First-principles data

In the lab, BaZr0.5Sn0.5O3 (alloy, Pm-3m) at ambient pressure shows a band gap of 4.2 eV (UV-vis diffuse reflectance at room temperature).
Task: estimate the mTASK result for Ba2ZrSnO6 in Fm-3m (at 4.5 GPa).
Answer: theoretical E_g^dir 5.917 eV

Task: estimate the HSE06 hybrid DFT result for Al2PSb in P3m1 (+2% biaxial strain in the (0001) plane).
Answer: theoretical E_g^dir 0.793 eV, E(ε) − E(0) 8.990 meV per atom and average in-plane stress (tensile positive) 2.866 GPa

Task: estimate the HSEsol result for PtHfO4 in I4_1md.
Answer: theoretical E_g^dir 2.867 eV, directional harmonic mean hole mass ⟨1/m_h*⟩⁻¹ 1.504 mₑ, G_H 95.05 GPa, Hill-averaged Young's modulus 254.4 GPa, c11 508.5 GPa and c12 24.59 GPa

In experiments on unstrained HfO2 (monoclinic, P21/c), the smallest direct gap is 5.61 eV (powder, 300 K, diffuse reflectance).
Task: estimate the LAK result for monoclinic HfO2 in P21/c (+2% biaxial strain in the (010) plane, other dimensions held).
Answer: theoretical E_g^dir 4.862 eV

Task: estimate the HLE17 result for CsK3Cl4 in Cmmm (+4.5% biaxial strain in the (010) plane, other dimensions held).
Answer: theoretical E_g^dir 6.276 eV

Q: What does optB88-vdW give for SeTe2 in P1 (+0.5% biaxial strain in the (001) plane)?
A: The theoretical E_g^dir is 0.677 eV.

Task: estimate the HISS result for PbSn2GeSe2Te2 in Pm.
Answer: theoretical E_g^dir 0.784 eV

Task: estimate the DSH+SOC result for LiNa2SbS4 in P-42m.
Answer: theoretical E_g^dir 6.243 eV

When unstrained TaYO4 (C2/c) is measured, the band gap is 5.0 eV (transmittance).
Q: What does DFT (PBEsol) give for M'-TaYO4 in P2/c (+4.5% shear strain between [010] and [100])?
A: The theoretical E_g^dir is 4.385 eV.

Task: estimate the evGW0@r2SCAN result for HgMgNa2F6 in R3 (+1% uniaxial strain along [1-100], other dimensions held).
Answer: theoretical E_g^dir 7.130 eV

Q: What does WC give for Al3P2Sb in I-4m2 (+1% uniaxial strain along [001])?
A: The theoretical E_g^dir is 1.162 eV.

Q: What does HSE06 hybrid DFT give for Sc2Cu2SO3 in Cm?
A: The theoretical E_g^dir is 2.705 eV.

Task: estimate the r2SCAN-L result for Al2CaO4 in P2_1/m (-2.4% uniaxial strain along [100]).
Answer: theoretical E_g^dir 5.413 eV

Task: estimate the B1WC result for Al2GaAs3 in I-4m2.
Answer: theoretical E_g^dir 2.059 eV

Q: What does DFT (PBEsol) give for TaLuO4 in P2/c (+0.8% uniaxial strain along [010])?
A: The theoretical E_g^dir is 4.403 eV.

Task: estimate the HSE06 hybrid DFT result for Si2GeSn in Fmm2 (at 3 GPa).
Answer: theoretical E_g^dir 0.713 eV